rhombohedral MoInO<sub>2</sub> [No. 166] | r2SCAN | ρ<sub>calc</sub>: 7.747 g/cm³ | average nearest-neighbor distance: 2.163 angstrom | length of lattice vector a: 2.883 angstrom | c: 21.69 angstrom | mean distance d<sub>avg</sub> of the 2 nearest atoms from the In site: 2.312 angstrom
tetragonal In<sub>2</sub>CrO<sub>6</sub> [No. 121] | r2SCAN | ρ<sub>calc</sub>: 5.649 g/cm³ | average nearest-neighbor distance: 1.891 angstrom | length of lattice vector a: 3.949 angstrom | c: 14.24 angstrom | mean distance d<sub>avg</sub> of the 4 nearest atoms from the Cr site: 1.653 angstrom
orthorhombic TlInCdGeS<sub>4</sub> [No. 23] | r2SCAN | ρ<sub>calc</sub>: 5.264 g/cm³ | average nearest-neighbor distance: 2.532 angstrom | length of lattice vector a: 6.526 angstrom | cell length b: 7.779 angstrom | c: 7.861 angstrom | mean distance d<sub>avg</sub> of the 2 nearest atoms from the S site: 2.408 angstrom
trigonal Dy<sub>2</sub>O<sub>2</sub>Se [No. 164] | PBEsol | ρ<sub>calc</sub>: 8.605 g/cm³ | average nearest-neighbor distance: 2.393 angstrom | length of lattice vector a: 3.793 angstrom | c: 6.751 angstrom | mean distance d<sub>avg</sub> of the 4 nearest atoms from the Dy site: 2.258 angstrom [experimental value: a = 3.832 Å (single crystal, 100 K, single-crystal X-ray diffraction)]
tetragonal TiMnRu<sub>2</sub> [No. 123] | PBEsol | ρ<sub>calc</sub>: 9.412 g/cm³ | average nearest-neighbor distance: 2.595 angstrom | length of lattice vector a: 4.210 angstrom | c: 3.036 angstrom | mean distance d<sub>avg</sub> of the 14 nearest atoms from the Ru site: 2.767 angstrom
hexagonal Ag<sub>12</sub>Al<sub>5</sub>In [No. 189] | r2SCAN | ρ<sub>calc</sub>: 8.430 g/cm³ | average nearest-neighbor distance: 2.758 angstrom | length of lattice vector a: 7.799 angstrom | c: 5.774 angstrom | mean distance d<sub>avg</sub> of the 11 nearest atoms from the In site: 2.861 angstrom
monoclinic Al<sub>2</sub>B<sub>4</sub>NAs<sub>5</sub> [No. 8] | r2SCAN | ρ<sub>calc</sub>: 4.452 g/cm³ | average nearest-neighbor distance: 1.964 angstrom | length of lattice vector a: 13.20 angstrom | cell length b: 3.442 angstrom | c: 8.308 angstrom | lattice parameter β (conventional cell): 106.3 degrees
monoclinic Sn<sub>3</sub>Zn<sub>4</sub>SeTe<sub>6</sub> [No. 12] | r2SCAN | ρ<sub>calc</sub>: 6.503 g/cm³ | average nearest-neighbor distance: 2.817 angstrom | length of lattice vector a: 13.45 angstrom | cell length b: 5.991 angstrom | c: 9.328 angstrom | lattice parameter β (conventional cell): 96.31 degrees
monoclinic PtAuF<sub>4</sub> [No. 12] | PBEsol | ρ<sub>calc</sub>: 8.235 g/cm³ | average nearest-neighbor distance: 1.963 angstrom | length of lattice vector a: 6.962 angstrom | lattice parameter β (conventional cell): 107.9 degrees
cubic Sn<sub>7</sub>Te [No. 225] | r2SCAN | ρ<sub>calc</sub>: 7.130 g/cm³ | average nearest-neighbor distance: 3.405 angstrom | length of lattice vector a: 9.630 angstrom | mean distance d<sub>avg</sub> of the 12 nearest atoms from the Sn site: 3.405 angstrom
orthorhombic Al<sub>3</sub>B<sub>3</sub>N<sub>4</sub>As<sub>2</sub> [No. 38] | r²SCAN+D3(BJ) | ρ<sub>calc</sub>: 3.251 g/cm³ | average nearest-neighbor distance: 1.636 angstrom | length of lattice vector a: 6.389 angstrom | cell length b: 3.035 angstrom | c: 16.82 angstrom | average distance from the Al site to its first coordination shell: 1.773 angstrom
trigonal Cs<sub>2</sub>TcF<sub>6</sub> [No. 164] | r2SCAN | ρ<sub>calc</sub>: 4.749 g/cm³ | average nearest-neighbor distance: 2.207 angstrom | length of lattice vector a: 6.241 angstrom | c: 4.952 angstrom | mean distance d<sub>avg</sub> of the 12 nearest atoms from the Cs site: 3.161 angstrom [experimental value: a = 6.24, c = 4.98 Å (single crystal, 200 K, single-crystal X-ray diffraction)]
orthorhombic ordered Sr<sub>2</sub>Cu<sub>3</sub>Al<sub>0.5</sub>Ga<sub>0.5</sub> [No. 42] | r2SCAN | ρ<sub>calc</sub>: 4.950 g/cm³ | average nearest-neighbor distance: 2.722 angstrom | length of lattice vector a: 8.654 angstrom | cell length b: 8.706 angstrom | c: 14.76 angstrom | mean distance d<sub>avg</sub> of the 3 nearest atoms from the Cu site: 2.478 angstrom
cubic YbPt [No. 221], under biaxial strain of +1.2% in the (111) plane | r2SCAN | ρ<sub>calc</sub>: 14.83 g/cm³
hexagonal ReRu<sub>3</sub> [No. 194] | PBEsol | ρ<sub>calc</sub>: 14.96 g/cm³ | average nearest-neighbor distance: 2.648 angstrom | length of lattice vector a: 5.413 angstrom | c: 4.282 angstrom | mean distance d<sub>avg</sub> of the 12 nearest atoms from the Ru site: 2.679 angstrom
rhombohedral Pb<sub>5</sub>SiC<sub>4</sub> [No. 160] | r²SCAN+rVV10 | ρ<sub>calc</sub>: 9.707 g/cm³ | average nearest-neighbor distance: 2.276 angstrom | length of lattice vector a: 3.173 angstrom | c: 65.48 angstrom | average distance from the Pb site to its first coordination shell: 3.199 angstrom